First-principles data

Calculations on KNa2Au3P2 in R-3m with B3PW91 yield a computed widest gap near the Fermi level of 1.353 eV and a computed gap between filled and empty levels of 1.353 eV.
Calculations on a neutral vacancy on the gallium sublattice (site 2 of 2) in AgGa2LiSe4 in I-4 (supercell size: 32 atoms) with r2SCAN+D3(BJ) yield a computed widest gap near the Fermi level of 1.805 eV and a computed gap between filled and empty levels of 0.000 eV. In the lab, undoped Li0.5Ag0.5GaSe2 (alloy, I-42d) shows a band gap of 2.2 eV.
Calculations on AlInPSb in Pmm2 with DD-r2SCANH yield a computed widest gap near the Fermi level of 0.936 eV and a computed gap between filled and empty levels of 0.936 eV.
With HISS, we obtain for titanium-site palladium in anatase O2Ti in I41/amd (doped with 10% palladium) a computed widest gap near the Fermi level of 4.193 eV and a computed gap between filled and empty levels of 4.193 eV. In the lab, undoped O2Ti (anatase, I41/amd) shows a band gap of 3.2 eV.
With HISS, we obtain for a neutral Cd vacancy (next to 1 O) in Cd2OS in P3m1 (36-atom cell) (remark: doubtful) a computed widest gap near the Fermi level of 0.882 eV, a computed gap between filled and empty levels of 0.882 eV and a net spin moment of the cell of 2 μB.
With GGA-PBEsol, we obtain for F6HfMn in R-3 a computed widest gap near the Fermi level of 2.642 eV and a computed gap between filled and empty levels of 2.642 eV.
With HSE12, we obtain for indium-site arsenic in corundum-type In2O3 in R-3c (sublattice concentration 1/12) a computed widest gap near the Fermi level of 1.889 eV and a computed gap between filled and empty levels of 1.889 eV. Experimentally, undoped In2O3 (corundum type, R-3c) has a band gap of 3.0 eV (approximate).
Calculations on gold-site nickel in AuI in Fddd (sublattice concentration 1/16) with HSE yield a computed widest gap near the Fermi level of 2.289 eV, a computed gap between filled and empty levels of 2.289 eV, a net spin moment of the cell of 1 μB and a largest spin moment on one atom of 0.978 μB.